First-principles data

Formula & Space group & Case & Theory & Remark & Calculated band gap [eV] & experiment \\
\hline
Cs$_{2}$ZnGe$_{3}$S$_{8}$ & P2$_{1}$/c, No. 14 & at the r2SCAN+rVV10 geometry & G₀W₀@HSE06 & it relaxed far from the starting structure & 4.2 & Cs2ZnGe3S8 (phase not stated): band gap = 3.32 eV \\
ytterbium hexaboride & Pm-3m, cubic & - & HSE06, corrected for spin-orbit coupling & - & 0.0 & band gap = 0.32 eV (cubic hexaboride (CsCl-type arrangement), single crystal, 30 K, ARPES with K-dosing and non-parabolic dispersion fits) \\
Bi12GeO20 & I23 & on the r2SCAN structure & HSE06, changed by as much as spin-orbit coupling changes the semilocal one & - & 3.3 & optical gap = 3.0 eV (absorption edge, approximate) \\
Nowotny–Juza lithium zinc phosphide & - & - & r2SCANh & - & 2.0 & band gap = 2.12 eV (95 K) \\
pyrophanite (manganese titanate) & - & using the r2SCAN+U-optimized structure & LC-ωPBE & - & 8.9 & - \\
1T-zirconium disulfide & - & based on the r²SCAN-rVV10 crystal structure & DD-RSH-CAM with spin-orbit coupling & - & 1.8 & band gap = 1.82 eV \\
coulsonite (V$_2$FeO$_4$) & - & - & HSE06 hybrid DFT & - & 2.2 & - \\
lanthanum copper oxyselenide & P4/nmm, tetragonal & based on the r2SCAN crystal structure & B3LYP & - & 3.1 & band gap = 2.8 eV (ZrCuSiAs type) \\
GaMo4S8 & F-43m & - & HSE06 hybrid DFT & - & 1.0 & - \\
B1 zirconium carbide & - & based on the r2SCAN crystal structure & HSE06 with spin-orbit coupling & - & 0.0 & - \\
cotunnite-type lead bromide & - & based on the r²SCAN-rVV10 crystal structure & QSGW & - & 5.5 & optical gap = 3.93 eV (8 K, two-photon excitation spectroscopy) \\
Cu$_3$KS$_2$ & C2/m, monoclinic & - & r2SCAN meta-GGA & - & 0.8 & band gap = 1.46 eV (powder, UV-vis absorption) \\
pyrite-type zinc disulfide & - & - & r2SCAN0 & - & 3.5 & band gap = 2.7 eV \\
zinc arsenide & P4$_2$/nmc, tetragonal & - & SCAN & - & 0.1 & Zn3As2 (tetragonal): band gap = 0.93 eV (300 K) \\
spinel manganese ferrite & - & using the r2SCAN+U-optimized structure & HSE06 hybrid DFT & - & 1.6 & MnFe2O4 (Fd-3m): band gap = 1.5 eV (nanostructure, 6 nm, diffuse reflectance) \\
LiNbO3-type lithium tantalate & - & - & DFT-LDA & - & 3.8 & band gap = 4.71 eV (UV absorption edge) \\